Mo₃IrCuAl₃ intermetallic (P3m1, No. 156), +2% equibiaxial strain in (0001) by DFT (PBEsol) => density of states within about 0.2 eV of the Fermi energy 0.542 states/eV per atom, ΔE vs. the undeformed cell 12.41 meV per atom, avg. in-plane stress (+ = tension) 6.295 GPa
NbSn₂S₆ (niobium tin sulfide) (P-3m1, No. 164) by rVV10 => density of states within about 0.2 eV of the Fermi energy 0.298 states/eV per atom
Mo₆BC₃ (Amm2, No. 38) by DFT-LDA => density of states within about 0.2 eV of the Fermi energy 0.551 states/eV per atom
rhombohedral silver antimony ditelluride by r2SCAN+rVV10 => density of states within about 0.2 eV of the Fermi energy 0.198 states/eV per atom
SnSeTe (P3m1, No. 156) by rev-vdW-DF2 => density of states within about 0.2 eV of the Fermi energy 0.554 states/eV per atom, mean magnitude of the group velocity on the Fermi surface 7.237 10⁵ m/s
PdNiSi₄ (palladium nickel silicide) (R-3m, No. 166), fixed CoNiSi₄ cell by optB86b-vdW => density of states within about 0.2 eV of the Fermi energy 0.312 states/eV per atom
TaVS₅ (tantalum vanadium sulfide) (I4mm, No. 107), at a pressure of 0.5 GPa by DFT (PBEsol) => density of states within about 0.2 eV of the Fermi energy 0.565 states/eV per atom
WTaAl₆ intermetallic (C2/m, No. 12) by WC => density of states within about 0.2 eV of the Fermi energy 0.408 states/eV per atom
YMoSe3 (P3m1) by DFT (PBE) => density of states within about 0.2 eV of the Fermi energy 0.490 states/eV per atom, spin polarization around the Fermi energy 1.89 %, largest local spin magnetic moment μ_spin 0.913 μ_B
cubic NbSrO₃, under uniaxial strain of -3% in the [001] direction, other dimensions fixed by DFT (PBEsol) => density of states within about 0.2 eV of the Fermi energy 0.224 states/eV per atom, ΔE vs. the undeformed cell 15.76 meV per atom, uniaxial stress (+ tensile, − compressive) -13.31 GPa
PbMg₄P₂Sb₂ (P4/mmm, No. 123), fixed Mg₄PbP₂As₂ cell by DFT (PBEsol) => density of states within about 0.2 eV of the Fermi energy 0.535 states/eV per atom
Si5C4Ge (P3m1), at 4 GPa by DFT (PBEsol) => density of states within about 0.2 eV of the Fermi energy 0.196 states/eV per atom
manganese monotelluride, freestanding sheet by DFT (PBEsol) => density of states within about 0.2 eV of the Fermi energy 0.671 states/eV per atom, spin polarization around the Fermi energy 57.23 %, mean 2D Young's modulus 30.53 N/m, largest local spin magnetic moment μ_spin 1.561 μ_B
PdPt₃Ge₂Si₂ (Pm, No. 6), +0.75% equibiaxial strain in (010) by r2SCAN meta-GGA => density of states within about 0.2 eV of the Fermi energy 0.252 states/eV per atom, ΔE vs. the undeformed cell 1.227 meV per atom, avg. in-plane stress (+ = tension) 1.684 GPa
Sn₂Ge₅C (P3m1, No. 156) by DFT (PBEsol) => density of states within about 0.2 eV of the Fermi energy 0.107 states/eV per atom
Fe₂CoPt₂Ir₃ intermetallic (Pmm2, No. 25) by r2SCAN meta-GGA => density of states within about 0.2 eV of the Fermi energy 0.742 states/eV per atom, spin polarization around the Fermi energy 11.85 %, largest local spin magnetic moment μ_spin 3.303 μ_B
nickel monotelluride, freestanding sheet, both in-plane lattice constants changed by +1.2% by RPBE => density of states within about 0.2 eV of the Fermi energy 0.925 states/eV per atom
LaTi₂BiO₆ (lanthanum titanium bismuth oxide) (R32, No. 155) by WC => density of states within about 0.2 eV of the Fermi energy 0.410 states/eV per atom
B2NP (P-3m1) by rev-vdW-DF2 => density of states within about 0.2 eV of the Fermi energy 0.286 states/eV per atom
AgVTe₂ (silver vanadium telluride) (R-3m, No. 166) by DFT-LDA (remark: not the ground state) => density of states within about 0.2 eV of the Fermi energy 0.915 states/eV per atom, mean magnitude of the group velocity on the Fermi surface 1.684 10⁵ m/s, spin polarization around the Fermi energy 90.61 %, largest local spin magnetic moment μ_spin 2.465 μ_B
hcp nickel by WC => density of states within about 0.2 eV of the Fermi energy 1.991 states/eV per atom, spin polarization around the Fermi energy -82.50 %, largest local spin magnetic moment μ_spin 0.632 μ_B [expt.: Ni (Fm-3m): ordered moment 0.6 μB (for Ni, reduced to saturation at 0 K)]
PbNbO₃ (lead niobium oxide) (Pm-3m, No. 221) by DFT-LDA => density of states within about 0.2 eV of the Fermi energy 0.386 states/eV per atom
TaWO₄ (tantalum tungsten oxide) (I-4m2, No. 119) by r2SCAN meta-GGA => density of states within about 0.2 eV of the Fermi energy 0.220 states/eV per atom
MoCaS₂Cl (I-4m2, No. 119) by DFT-LDA => density of states within about 0.2 eV of the Fermi energy 0.562 states/eV per atom